Task: estimate the BLYP result for F$_{4}$LiY (I4$_{1}$/a).
Answer: elastic stiffness c33 145 GPa, elastic stiffness c44 36.6 GPa and elastic stiffness c66 26.0 GPa
In the lab, F4LiY (I41/a) shows a C33 of 156 GPa (tetragonal, single crystal, 298 K), a C44 of 40.9 GPa (tetragonal, single crystal, 298 K) and a C66 of 17.7 GPa (ultrasonic).

Task: estimate the r2SCAN0 result for diamond-cubic Ge (Fd-3m).
Answer: Debye temperature θ$_{D}$ 394 K
Experimentally, it has a Debye temperature of 375 K (0 K, from elastic constants).

Task: estimate the PBE0 result for hausmannite (Mn$_{3}$O$_{4}$) (remark: in its own antiferromagnetic order).
Answer: net spin moment 0.00 μ_B/atom
Experiment gives it a saturation moment per atom of 0.264 μB (body-centred tetragonal).

Q: What does vdW-DF2 give for Ba(IO$_{3}$)$_{2}$·H$_{2}$O (C2/c)?
A: The volume is 16.1 Å^3/atom.
Measurements on it find a volume of 14.91 Å³/atom (diffraction).

Q: What does PET-OMATPES (a learned potential that was trained on r2SCAN), at its own relaxed structure and not DFT's give for HgSO4 (Pmn21)?
A: The formation energy per atom is -1.12 eV atom⁻¹.
In experiments on HgSO4 (Pmn21), the formation enthalpy is -704.17 kJ/mol (298 K).

Q: What does r2SCAN+D3 give for Mn$_{2}$O$_{3}$ (Pbca)?
A: The cell parameter a is 9.364 angstrom, the lattice constant b is 9.429 angstrom and the cell parameter along the c axis is 9.360 angstrom.
In the lab, it shows a = 9.405, b = 9.423, c = 9.416 Å (diffraction, on the paper's own axes).

Task: estimate the vdW-DF2 result for B$_{2}$CLuNi$_{2}$ (I4/mmm).
Answer: compression modulus 162 GPa

Q: What does r2SCANh give for D8₈ Mn$_{5}$Si$_{3}$?
A: The spin moment per Mn atom is 3.50 μB.
Experiment gives Mn5Si3 (P63/mcm) an ordered moment of 2.3 μB (for Mn, the largest of the sites' moments).

Task: estimate the PBE0 result for CrBr3 (R-3).
Answer: net spin moment 0.75 μ_B/atom
In the lab, it shows a saturation moment per atom of 0.7725 μB (SQUID magnetometry).

Task: estimate the optB88-vdW result for Ag$_{2}$BaS$_{4}$Sn (I222).
Answer: cell parameter a 6.886 angstrom, lattice constant b 7.255 angstrom and cell parameter along the c axis 8.133 angstrom
When it is measured, a = 6.885, b = 7.122, c = 8.136 Å (single crystal, single-crystal X-ray diffraction, on the paper's own axes).

Task: estimate the AM05 result for CaWO4 (I41/a).
Answer: elastic stiffness c33 120 GPa, elastic stiffness c44 27.6 GPa and elastic stiffness c66 33.2 GPa
In the lab, it shows a C33 of 132.4 GPa (1.5 K, ultrasound velocities), a C44 of 34 GPa (single crystal, 293 K) and a C66 of 44.9 GPa (single crystal, 293 K).

Q: What does DFT-HSE06 give for CdSe$_{4}$SnTl$_{2}$ (I$\bar{4}$2m)?
A: The computed E$_{g}$^dir is 1.28 eV.
Measurements on CdSe4SnTl2 (I-42m) find a band gap of 1.39 eV (optical).

Q: What does vdW-DF3-opt2 give for RhAs3 (Im-3)?
A: The formation energy per atom is -0.41 eV atom⁻¹.

Task: estimate the r2SCANh result for TiS3 (P21/m).
Answer: computed E$_{g}$^dir 1.05 eV
In experiments on it, the band gap is 0.9 eV (77 K, photocurrent spectroscopy).

Q: What does r2SCAN+rVV10 give for KS$_{4}$SiYb (P2$_{1}$)?
A: The volume is 23.9 Å^3/atom.
In the lab, it shows a volume of 24.10 Å³/atom (298 K, diffraction).

Task: estimate the HSEsol result for rock-salt CaTe (Fm-3m).
Answer: formation energy per atom -1.86 eV atom⁻¹
In the lab, it shows a formation enthalpy of -65 kcal/mol (NaCl type, 298 K).